Computed values

[DFT-r2SCAN] triclinic barium palladium molybdenum telluride (Ba2PdMoTe4) (space group P1): density ρ = 6.12 g/cm^3, energy relative to competing phases = 73 meV/atom, cohesive energy (E_coh) = 4.02 eV/atom, DOS at the Fermi level = 0.18 per eV per atom
[r2SCAN+rVV10] RbCaSb (space group P4/nmm): cell volume per atom = 40.3 A^3/atom
[r2SCAN+rVV10] monoclinic calcium magnesium oxide (CaMgO2) (space group C2/m): net magnetization = 0.00 μB/atom
[DFT-r2SCAN] triclinic copper ruthenium oxide (Cu2Ru2O5) (space group P1): net magnetization = 0.01 μB/atom
[DFT-r2SCAN] orthorhombic lutetium zinc oxide (Lu2ZnO4) (space group Cmc21): density ρ = 9.57 g/cm^3, energy relative to competing phases = 134 meV/atom, cohesive energy (E_coh) = 6.16 eV/atom
[DFT-r2SCAN] tetragonal Cu3Pt2AlIr6S16 (space group I-42m), (1 0 0) facet: γ_surf = 0.91 J m⁻²
[r2SCANh] monoclinic LiLuZnWO6 (space group P21): calculated energy band gap = 4.18 eV
[DFT-r2SCAN] orthorhombic Ir-Mn-Sn compound Ir2MnSn (space group Cmmm): net magnetization = 0.00 μB/atom
[r2SCAN+U] triclinic Mn2GeWO6 (space group P-1): calculated direct gap E_g^dir = 1.79 eV
[r2SCAN+rVV10] zinc-blende MnSe (space group F-43m): calculated direct gap E_g^dir = 2.17 eV [lab value: MnSe (F-43m): band gap 3.4 eV (film)]
[DFT-PBEsol] cubic Sc-Ti-Cu-Zn compound ScTi4Cu8Zn3 (space group Pm-3m): E_f = -0.12 eV/atom
[DFT-r2SCAN] Mn3B (space group P42/n) (remark: the magnetic order is undecided): net magnetization = 0.30 μB/atom
[DFT-r2SCAN] orthorhombic Pu-Ag-Hg compound Pu5AgHg2 (space group Cmcm): net magnetization = 3.98 μB/atom
[DFT-r2SCAN] cubic Ti-Ru-Os compound Ti2RuOs (space group Fm-3m): net magnetization = 0.00 μB/atom
[DFT-HSE06] chalcopyrite lithium indium telluride: calculated direct gap E_g^dir = 2.32 eV [lab value: band gap 1.5 eV (tetragonal, direct)]
[r2SCAN+U] monoclinic magnesium vanadium oxide (Mg2VO3) (space group C2/m): net magnetization = 0.00 μB/atom
[r2SCAN+rVV10] Sc4MnCo6Si (space group P-3m1), (01-11) surface: WF = 3.18 eV
[DD-RSH-CAM with spin-orbit coupling] MgSe (space group P42/mnm): calculated smallest vertical gap relative to the band gap E_g, both from DD-RSH-CAM = 0.00 eV
[r2SCAN+U] monoclinic copper cobalt oxide (CuCo3O4) (space group C2/m): density ρ = 6.49 g/cm^3, energy relative to competing phases = 36 meV/atom
[r2SCAN+U] orthorhombic Co2IBr3 (space group P2221): E_f = -0.59 eV/atom
[DFT-r2SCAN] cubic Hf-Mn-Ir compound Hf2MnIr (space group Fm-3m), (1 1 0) facet, ISPIN = 1: γ_surf = 2.58 J m⁻²
[DFT-r2SCAN] orthorhombic zirconium tin germanide (ZrSnGe2) (space group Imma): cell volume per atom = 20.9 A^3/atom
[DFT-r2SCAN] orthorhombic barium ruthenium oxide (Ba3RuO5) (space group Cmmm) (remark: the magnetic order is undecided): net magnetization = 0.10 μB/atom
[r2SCAN+rVV10] hexagonal bismuth scandium iridium oxide (BiScIrO6) (space group P-6c2): E_f = -1.74 eV/atom